DFT results

| Compound | Space group | Functional | V/N [Å3/atom] | lab value |
|---|---|---|---|---|
| RhVO4 | Cmcm | DFT (r2SCAN) | 12.0 | - |
| ZrSe$_2$S | No. 11 | HSE06+D3 | 22.0 | - |
| In$_4$Sn | No. 164 | r²SCAN+rVV10 | 26.0 | - |
| AcOBr | No. 129 | DFT (PBEsol) | 22.5 | volume = 22.62 Å³/atom (diffraction) |
| Li2SiO3 | Ama2 | r²SCAN+rVV10 | 11.7 | Li2SiO3 (Cmc21): volume = 9.83 Å³/atom (298 K, diffraction) |
| Lu$_2$IrH$_3$ | No. 71 | r²SCAN+rVV10 | 11.8 | - |
| MgC$_4$O$_4$ | No. 12 | DFT (r2SCAN) | 10.9 | - |
| KCuP | No. 187 | DFT (r2SCAN) | 22.5 | - |
| PON | No. 9 | DFT (PBEsol) | 12.7 | - |
| LaMn$_2$B$_6$ | No. 71 | DFT (PBE) | 9.5 | - |
| BiGeI | No. 166 | rev-vdW-DF2 | 38.8 | - |
| Tl$_2$Sr$_2$O$_3$ | No. 199 | DFT (r2SCAN) | 18.6 | - |